CaCo₃As₈O₁₆ (space group P2) / r²SCAN+U / total magnetic moment per atom 0.1 μB per atom
NH₄AgMg₂F₆ (space group I4̄2m) / HSE06 / computed smallest direct band-gap energy E_g,dir 5.84 eV / bandgap calculated with spin–orbit coupling (SOC) 5.01 eV / mass density 3.71 g cm⁻³ / energy relative to the most stable decomposition products 63 meV atom⁻¹
La₆Cu₇Sb₈ (lanthanum copper antimonide) (space group R3) / r2SCAN / mass density 7.52 g cm⁻³ / energy relative to the most stable decomposition products 80 meV atom⁻¹ / atomization energy per atom 4.22 eV atom⁻¹ / density of states at the Fermi level 0.28 per eV per atom
Cu₃Sn intermetallic (space group Pm3̄m) / r2SCAN / mass density 9.15 g cm⁻³ / energy relative to the most stable decomposition products 74 meV atom⁻¹ / atomization energy per atom 3.66 eV atom⁻¹ / density of states at the Fermi level 0.27 per eV per atom [observed: Cu3Sn (orthorhombic Cu3Ti type, Pmmn): density = 8.9 g/cm³]
Ti₉Ta₁₁Ge₈C₁₆ (space group R3̄m) / r2SCAN / volume per atom 13 A^3/atom
Ra₂P₂S₆ (space group P31m), no spin / r²SCAN+rVV10 / E_f -1.3 eV atom⁻¹
NaCl-type MnN / r2SCAN / bulk modulus B_0 204 GPa [observed: MnN (I4/mmm): bulk modulus = 173 GPa (powder, X-ray diffraction in a diamond anvil cell)]
VBr₃ (vanadium bromide) (space group R3̄) / r²SCAN+rVV10 / mass density 4.42 g cm⁻³ / energy relative to the most stable decomposition products -49 meV atom⁻¹ / atomization energy per atom 3.51 eV atom⁻¹ [observed: density = 4.2 g/cm³ (BiI3 type, 298 K, pycnometer), cohesive energy = 3.36 eV per atom (heats of formation)]
Hf₂(CN₂)N₂ (space group P3̄m1) / r2SCAN / volume per atom 12 A^3/atom
Sb₂O(SO₄)(TeO₃) (space group P1̄), (011̄)-oriented surface / r2SCAN / surface energy γ 0.4 J/m^2
Ra₅Hg₃Sb (radium mercury antimonide) (space group Cmmm) / r²SCAN+rVV10 / E_f -0.6 eV atom⁻¹
AuZn₁₆Sn₈Si₈P₃₁ (space group P1) / r2SCAN / total magnetic moment per atom 0.0 μB per atom
CaBe₈C₃N₂ (space group P3̄m1) / r2SCAN / mass density 2.76 g cm⁻³ / energy relative to the most stable decomposition products 34 meV atom⁻¹ / atomization energy per atom 5.24 eV atom⁻¹
Sr₄Te₃Cl₂ (space group P3̄m1) / G₀W₀@r²SCAN (with r²SCAN's spin-orbit coupling added) / computed direct QP gap (G₀W₀+SOC) 4.28 eV / computed minimum direct gap minus fundamental gap from G0W0 with spin-orbit coupling 0.77 eV
W₂N₃ (tungsten nitride) (space group P6₃/mmc) / r2SCAN / mass density 11.80 g cm⁻³ / atomization energy per atom 6.25 eV atom⁻¹ / density of states at the Fermi level 0.371 per eV per atom
Sc₂Mo₃O₁₂ (scandium molybdenum oxide) (space group Ia3̄d) / r2SCAN / mass density 3.34 g cm⁻³ / energy relative to the most stable decomposition products 51 meV atom⁻¹ / atomization energy per atom 6.07 eV atom⁻¹
SrPtSb-type BaPtAs(112̄0) surface / r2SCAN / electron work function 3.2 eV
IrAsSe (space group Pca2₁) / r²SCAN+rVV10 / volume per atom 18 A^3/atom
ThSi (space group Cmcm) / r2SCAN / modulus of rigidity (G) 31 GPa / modulus of elasticity in tension 84 GPa
Pd₃₇Se₃₀ (palladium selenide) (space group Pm3̄m) / r2SCAN / E_f -0.4 eV atom⁻¹
K₂HgTe (potassium mercury telluride) (space group P4/mmm) / r2SCAN / volume per atom 36 A^3/atom
ordered Cs₀.₅K₁.₅SiAs₂ (space group C2/m) / r²SCAN+rVV10 / modulus of rigidity (G) 9 GPa / modulus of elasticity in tension 25 GPa
In₂(TeO₃)₃ (space group P6₃/m), Va_O× center / HSE06 / change in total supercell magnetisation on introducing a vacancy 0.00 μB
MgNiIn₄Al₄F₃₀ (space group P1̄) / r²SCAN+rVV10 / mass density 4.32 g cm⁻³ / energy relative to the most stable decomposition products 19 meV atom⁻¹ / atomization energy per atom 4.66 eV atom⁻¹
KSnP (space group P63mc) / HSE06 / computed energy gap 1.5 eV
Nb2Co21C6 (space group Fm-3m) / PBEsol / E_f -0.1 eV atom⁻¹
ordered TaFeRuGa₀.₆Al₀.₄ (space group P4/nmm) / HSE06 / computed energy gap 0.0 eV
CsAlSi₃As₄ (space group P2) / r2SCAN / bulk modulus B_0 34 GPa
InGaS₃ (indium gallium sulfide) (space group Pnnm) / r²SCAN+rVV10 / E_f -0.8 eV atom⁻¹
CaRhGe₃ (calcium rhodium germanide) (space group Pm3̄n) / PBEsol / bulk modulus B_0 101 GPa
Ag3Al2O4 (space group P-3m1) / r2SCAN / E_f -1.9 eV atom⁻¹
Mo₃Be₂ intermetallic (space group P4/mbm) / r2SCAN / mass density 8.19 g cm⁻³ / energy relative to the most stable decomposition products 16 meV atom⁻¹ / atomization energy per atom 5.07 eV atom⁻¹ / density of states at the Fermi level 0.36 per eV per atom